| Formula | Space group | Case | Method | Remark | Result | experimental value |
|---|---|---|---|---|---|---|
| ScHfZnGa | P4mm, tetragonal | - | PET-OMat-S (machine-learned potential) | - | shear modulus (Hill average) 26.97 GPa; Young's modulus (Hill average) 73.67 GPa; elastic constant C11 96.11 GPa; elastic constant C12 89.55 GPa; elastic constant C13 87.66 GPa; elastic constant C33 102.2 GPa | - |
| zincblende boron monophosphide | - | -2% uniaxial strain along [110] | WC | - | energy relative to the unstrained cell 6.093 meV/atom; uniaxial stress, positive in tension -8.099 GPa | - |
| La2CuBiS5 | Ima2, orthorhombic | - | r2SCAN | - | calculated band gap 1.57 eV | - |
| ScBi2S4Br | C2/m | - | HSE06 | - | calculated band gap 2.58 eV | - |
| zinc germanium diphosphide | I-42d, tetragonal | on the lattice of ZnGeAs2 | HSE06 | - | calculated band gap 1.39 eV | unstrained ZnGeP2 (chalcopyrite, I-42d): band gap 2.2 eV (298 K) |
| TiSnPtS6 | P3m1, trigonal | - | HSE06+D3(BJ) | - | mean electron effective mass 0.78 m_e | - |
| TlSnBr3 | R3c, rhombohedral | - | vdW-DF-cx | doubtful: it relaxed to a cell whose proportions differ from the given one's by over 8% | formation energy -1.10 eV/atom | - |
| Ti4IrRh | P4/mmm, tetragonal | - | r2SCAN | - | phonon-limited resistivity at 300 K 10.5 μΩ cm | - |
| CdCN2 | R-3m | - | HSE06 | - | lattice constant a 3.578 Å; lattice constant c 14.53 Å; density 4.715 g/cm³; mean distance to the nearest neighbour 1.516 Å; shortest distance from N to its first shell of neighbours 1.226 Å; longest distance from N to its first shell of neighbours 1.226 Å | a = 3.532, c = 14.555 Å (diffraction) |
| CuAg2Sn | I4/mmm, tetragonal | - | optB88-vdW | - | formation energy 0.14 eV/atom | - |
| Li4SrSb2 | R-3m, rhombohedral | - | PET-OMAD-S (machine-learned potential) | - | bulk modulus 30 GPa | - |
| NbWRuC3 | Cm, monoclinic | - | HSE06 | - | density of states within about 0.2 eV of the Fermi level 0.193 states/eV per atom | - |
| Be2AuGaSe4 | I-42m, tetragonal | - | v2-sregTM | - | calculated smallest direct gap 1.519 eV | - |
| SrCdO2 | P3121 | - | vdW-DF3-opt2 | doubtful | hole mass (harmonic mean over directions) 3.584 m_e | - |
| CdHgZn2Te4 | P-42m, tetragonal | - | PBEsol+D3(BJ) | - | calculated smallest direct gap 0.590 eV | - |
| B2PAs | I-42d, tetragonal | - | PBEsol | - | elastic Debye temperature 824.2 K | - |
| CoPt3 | Pm-3m, cubic | - | r2SCAN | - | lattice constant a 3.871 Å; density 18.45 g/cm³; mean distance to the nearest neighbour 2.737 Å; shortest distance from Co to its first shell of neighbours 2.737 Å; longest distance from Co to its first shell of neighbours 2.737 Å | a = 3.831 Å (Cu3Au (L1_2) type, ordered at 700 C) |
| Pt2Si | I4/mmm | - | LDA | - | density of states within about 0.2 eV of the Fermi level 0.253 states/eV per atom; mean Fermi velocity 10.45 10⁵ m/s | - |
| BaSr3Cu4Sb4 | C2/m | - | HSE06 | doubtful | calculated smallest direct gap 0.470 eV | - |
| BaSrGa4O8 | F-43m, cubic | - | SevenNet-l3i5 (machine-learned potential) | - | formation energy -1.91 eV/atom | - |
| Pb4SSeTe2 | Pm | - | rVV10 | - | calculated band gap 0.53 eV | - |
| KAgPCl6 | C2 | - | PET-MAD-S 1.6 (machine-learned potential) | - | formation energy -0.93 eV/atom | - |
| MoZr2TiN4 | Cmmm, orthorhombic | - | MACE-MPA-0 (machine-learned potential) | - | formation energy -1.34 eV/atom | - |
| Ge3Si2C | I-4m2, tetragonal | - | PBEsol | - | density of states within about 0.2 eV of the Fermi level 0.056 states/eV per atom; shear modulus (Hill average) 63.54 GPa; Young's modulus (Hill average) 156.8 GPa; elastic constant C11 180.2 GPa; elastic constant C12 47.19 GPa; elastic constant C13 64.55 GPa | - |
| InB3P2As2 | Cm, monoclinic | - | PBEsol+D3(BJ) | - | density of states within about 0.2 eV of the Fermi level 0.038 states/eV per atom | - |
| CsRbLi4As2 | Pmm2, orthorhombic | - | PBEsol | - | calculated band gap 0.64 eV | - |
| HfZrSe3Te | P3m1, trigonal | -2.25% uniaxial strain along [1-100] | r2SCAN+D3(BJ) | - | lattice constant a 3.752 Å; lattice constant c 12.79 Å; density 6.664 g/cm³; mean distance to the nearest neighbour 2.695 Å; shortest distance from Se to its first shell of neighbours 2.656 Å; longest distance from Se to its first shell of neighbours 2.682 Å | - |
| HgSiTe | Pmn21, orthorhombic | - | PBEsol | - | formation energy 0.14 eV/atom | - |
| RbK3Tl2I6 | C2 | - | r2SCAN+SOC | doubtful: it includes the strain energy of another functional's geometry | formation energy -1.47 eV/atom | - |
| MgZnK2F6 | Fm-3m, cubic | - | vdW-DF3-opt1 | - | calculated band gap 5.63 eV | - |
| Mg3HgSe4 | P-43m, cubic | on the lattice of Mg3HgS4 | HSE06 | - | calculated smallest direct gap 2.754 eV | - |
| Mo3Nb | Cmcm | - | r2SCAN | - | phonon-limited resistivity at 300 K 4.7 μΩ cm | - |